Calculations on ordered Sc0.25In0.75N (space group Pm-3m) (under biaxial strain of -4.5% in the (001) plane) with DFT (PBE) (remark: without LO-TO splitting) yield a highest phonon wavenumber at q = 0 (without LO–TO splitting) of 581 1/cm.

With SevenNet-l3i5 (machine-learned potential), we obtain for BaAl2HfO6 (space group P4/mmm) a second-order elastic constant C44 of 117.3 GPa, a VRH Poisson's ratio of 0.258, a polycrystalline longitudinal sound velocity of 6.730 km/s, a transverse wave speed cT in a polycrystalline solid of 3.843 km/s and a Debye characteristic temperature from elastic data of 578.4 K.

Calculations on cubic SrTiO3 (lattice fixed to that of BaTiO3) with DFT (PBEsol) yield a calculated band gap of 1.69 eV. In the lab, unstrained SrTiO3 (Pm-3m) shows a band gap of 3.2 eV (powder, photoelectrochemical photocurrent spectrum).

Calculations on ordered Hf0.25Zr0.75O2 (space group Amm2) (-1.5% uniaxial deformation along [001]) with DFT (PBE) yield a strain energy per atom of 2.281 meV atom⁻¹ and a tension-positive uniaxial stress of -4.000 GPa.

Calculations on Cu6AlGe (space group Pmm2) (under biaxial strain of +2% in the (100) plane) with SevenNet-l3i5 (machine-learned potential) yield a strain energy per atom of 4.782 meV atom⁻¹ and an average in-plane stress (tensile positive) of 2.977 GPa.

Calculations on Na2GaAlO4 (space group C2/m) with RPBE yield a CBM effective mass of 0.34 m₀.

With DFT (PBE), we obtain for M'-YTaO4 (space group P2/c) (-2% uniaxial deformation along [010]) a maximum first-shell O–neighbour separation r_max of 1.999 angstrom and an average lateral strain of 0.438 %.

Calculations on defect chalcopyrite CdGa2Se4 (space group I-4) with DFT (PBE) yield a static dielectric constant of 11.1. Experiment gives it a static permittivity of 8.2 (along c).

With SevenNet-l3i5 (machine-learned potential), we obtain for MnFeNi2 (space group Pmmm) a bulk modulus B0 of 141 GPa.

With PBE+D3(BJ), we obtain for AlN a ⟨ε∞⟩ of 4.550, a long-wavelength index of refraction (isotropic average) of 2.133 and a signed birefringence (nε − nω) of 0.051. As measured, it has an electronic permittivity of 4.6 and a refractive index of 2.15 (wurtzite, 300 K, infrared).

Calculations on Ag2TaNbO6 (space group Cm) with MACE-MPA-0 (machine-learned potential) (remark: doubtful) yield a lowest q = 0 optical phonon frequency ν_opt (minus sign if imaginary) of 36.73 1/cm.

With DFT-LDA, we obtain for BaTiS3 (space group P63/mmc) an atomic volume of 21.1 Å^3/atom. As measured, BaTiS3 (P63/mmc) has a volume of 22.92 Å³/atom (diffraction).

Calculations on HfZrVN3 (space group P3m1) (-2.4% biaxial strain in the (0001) plane, other dimensions held) with revTPSS (remark: doubtful) yield a D(E) averaged from about 0.2 eV below to about 0.2 eV above EF of 0.463 states/eV per atom.

With DFT (PBEsol), we obtain for LiPbGe (space group P63/mmc) an atomic volume of 22.0 Å^3/atom.

Calculations on GeSiO4 (space group Pc) with DFT (PBEsol) yield a direction-averaged hole mass mh (harmonic mean) of 2.680 m₀.

Calculations on rock-salt AlAs (space group Fm-3m) with DFT (PBEsol) yield a bulk modulus B0 of 90 GPa. When AlAs (zincblende, F-43m) is measured, the bulk modulus is 77 GPa.